DFT (r2SCAN) gives the (10-12) surface of Sc4As3Te (P63/mmc) a surface energy per unit area of 1.15 J/m2.

HSEsol predicts that ZnSi3P2 (Cmc2_1) has a ΔHf of -0.07 eV/atom.

r²SCAN+U predicts that aluminum vanadium oxide (AlV3O9) (C2/c) has a ΔHf of -2.52 eV/atom.

DFT (r2SCAN) gives the Sc2SbO2 (1 0 2) surface (I4/mmm) a surface energy per unit area of 0.80 J/m2.

r²SCANh, of the electrons alone, at long wavelengths gives indium gallium nitride (InGa2N3) (Cmc2_1) an optical birefringence of 0.028 and an index of refraction (n) of 2.393.

DFT (r2SCAN) predicts that MgCo2S4 (Fd-3m) has a bulk modulus K of 107 GPa.

r²SCAN with independent particles and HSE06's gap, where absorption reaches 1 per μm predicts that ZnBe4C5N10 (I-4) (gap: HSE06, wavelength: 355, thickness: 500) (remark: by direct transitions alone, 0.47 eV above the indirect gap) has a photon energy at which the absorption coefficient reaches 1 μm⁻¹ of 5.53 eV.

DFT (r2SCAN) gives magnesium zinc nitride (MgZn2N2) (Ibca) a bulk modulus K of 140 GPa.

DFT (r2SCAN) gives IrTe2 (Pnma) a crystal density of 10.10 g cm⁻³, an energy relative to competing phases of 19 meV/atom, a cohesive energy of 4.21 eV/atom and a D(EF) of 0.27 per eV per atom. Experiment gives IrTe2 (P-3m1) a density of 10.3 g/cm³ (X-ray density).

Boltzmann equation in PET-MAD, on a structure that the potential relaxed and DFT didn't gives lutetium titanium oxide (Lu4Ti3O12) (P1) (temperature: 300) a MLIP-BTE fraction of phonon thermal conductivity arising from intermode tunneling at 300 K of 15.74 %, a four-phonon scattering fraction for heat-carrying phonons at 300 K (BTE, MLIP) of 6.1 %, a κ-weighted median phonon MFP (MLIP, BTE, 300 K) of 33.6 nm, an a-axis lattice thermal conductivity at 300 K (BTE, machine-learned potential) of 4.09 W/(m K), a MLIP-BTE κl ∥ b at 300 K of 4.31 W/(m K) and a lattice thermal conductivity along the c axis at 300 K (BTE, MLIP) of 3.44 W/(m K).

Boltzmann transport at a constant relaxation time (r²SCAN's bands fitted to HSE06's, with spin-orbit coupling) gives barium cerium arsenide (BaCeAs2) (R-3m) (temperature: 600, bands: hse06, doping: 21) a thermoelectric power for 10²¹ holes/cm³ at 600 K assuming a constant relaxation time of 148 uV/K, an inertial (conductivity) effective mass at 10²¹ holes/cm³ and 600 K of 1.09 mₑ, a p-type Fermi surface complexity factor Nv*K* (10²¹ cm⁻³, 600 K) of 4.5, a power factor S²σ at optimal hole doping at 600 K for a relaxation time of 10 fs of 56.4 μW/(cm K²), a maximum p-type power factor along the best axis at 600 K (τ = 10 fs) of 66.6 μW/(cm K²) and a ratio of the maximum p-type power factor along the best axis to the worst-axis power factor at the same carrier concentration and 600 K of 1.3.

phonons at Γ and the response to a field (r²SCAN) gives ordered Sn0.5Ge0.5Se (R3m) (temperature: 900, bands: hse06, carriers: holes, doping: 19) a static relative permittivity supplied to AMSET of 58.8 and an effective polar optical phonon energy of 20 meV.

r²SCAN+U gives the (1 0 0) surface plane of magnesium nickel oxide (Mg2Ni3O8) (C2/m) (spin-restricted) an ionisation energy of 8.54 eV.

PBEsol, with HSE06's band energies gives silver aluminum telluride (P-4m2) (carriers: holes) a hole mobility along the highest-mobility axis (full matrix elements) of 370 cm² V⁻¹ s⁻¹, a basal-plane hole mobility (tetragonal, trigonal or hexagonal crystal) of 370 cm² V⁻¹ s⁻¹, a μh along c (tetragonal, trigonal or hexagonal) of 240 cm² V⁻¹ s⁻¹, a weighted hole mobility μ(m*_DOS/me)^(3/2) of 67 cm² V⁻¹ s⁻¹, a hole momentum relaxation time of 80 fs and an abs(S) at nh = 10¹⁸ cm⁻³ (same model) of 330 uV/K.

r²SCAN+rVV10 predicts that Bi2O5Te (P1) has a bulk modulus K of 50 GPa.

DFT (r2SCAN) gives LuBN2 (P2_1) a bulk modulus K of 158 GPa.

isotropic Eliashberg theory in r²SCAN gives PdPb3Bi2 (P4/mmm) a Tc (isotropic Migdal–Eliashberg) of 5.9 K.

DFT (PBEsol) predicts that GaMgBaNaSe4 (I-4) has a modulus of rigidity (G) of 16 GPa and a Young's modulus of 41 GPa.

Boltzmann equation in r²SCAN gives strontium ruthenium hydride (SrRu2H6) (Pnma) (temperature: 300) an orientation-averaged phonon thermal conductivity at 300 K from r²SCAN Boltzmann transport calculations of 4.35 W/(m K), a lowest principal lattice thermal conductivity at 300 K from the phonon Boltzmann equation with r2SCAN force constants of 4.13 W/(m K), a max/min LTC anisotropy at 300 K (DFT-r2SCAN + BTE) of 1.11, a mean relative phonon linewidth at 300 K (BTE, r2SCAN) of 7.50 % and a relative coherence contribution to the lattice thermal conductivity at 300 K (BTE, r2SCAN) of 7.00 %.

DD-r²SCANH with spin-orbit coupling predicts that B2AsP (I-42d) has a calculated E_gap of 1.87 eV.

DFT (r2SCAN) gives YB3O6 (R3) (temperature: 300) a lattice thermal conductivity along the c axis at 300 K (BTE, r2SCAN) of 8.68 W/(m K).

DFT (r2SCAN) gives LaBiHf2O7 (P3121) a V/N of 14.4 A^3/atom.

r²SCAN+rVV10 predicts that GeSeS (I2_12_12_1) has a V/N of 25.2 A^3/atom.

hybrid DFT (HSE06) gives bixbyite lutetium oxide a calculated minimum direct band gap of 5.36 eV and a calculated band gap with SOC of 5.32 eV. As measured, Lu2O3 (Ia-3) has a band gap of 5.5 eV (optical edge) and a band gap of 5.5 eV.